Task: estimate the DFT (LDA) result for LiS [No. 2].
Answer: calculated smallest direct gap 1.688 eV

Task: estimate the PBE0 result for K2TiCl2I4 [No. 12].
Answer: calculated smallest direct gap 2.561 eV

Measurements on Si (crystalline silicon, Fd-3m) find a smallest direct gap of 3.35 eV (E0' transition).
Q: What does HSE12s give for Si [No. 11]?
A: The calculated smallest direct gap is 0.754 eV.

Task: estimate the DFT-PBEsol result for K3Na6As2P [Immm] (+3% biaxial strain in the (010) plane, other dimensions held).
Answer: calculated smallest direct gap 0.402 eV

Task: estimate the DFT-HSE06 result for Cs2BaCd2Se4 [C2/m] (+1.2% uniaxial strain along [100]).
Answer: calculated smallest direct gap 2.391 eV

Q: What does DFT-r2SCAN give for BiIn2SbTe6 [No. 6] (+3% biaxial strain in the (001) plane)?
A: The calculated smallest direct gap is 0.513 eV.

Q: What does DFT-HSE06 give for BeZn2CdS4 [No. 111]?
A: The calculated smallest direct gap is 3.326 eV.

Task: estimate the DFT-PBEsol result for HfPbO4 [No. 119].
Answer: calculated smallest direct gap 1.699 eV

Q: What does HSE06+D3 give for InGa3Te3Se [P3m1] (+0.75% biaxial strain in the (0001) plane)?
A: The calculated smallest direct gap is 1.130 eV, the energy relative to the unstrained cell is 0.887 meV/atom and the mean in-plane stress, positive in tension is 1.246 GPa.

Q: What does rev-vdW-DF2 give for 3R-LaCuO2?
A: The calculated smallest direct gap is 2.664 eV.

Measurements on ZnTe (P63mc) find a band gap of 2.3 eV (nanostructure, micro-photoluminescence of single nanowires at room temperature).
Task: estimate the DFT (LDA) result for wurtzite ZnTe.
Answer: calculated smallest direct gap 1.037 eV

Task: estimate the DFT-HSE06 result for NiSiS3 [No. 12] (on the lattice of PdSiS3).
Answer: calculated smallest direct gap 2.979 eV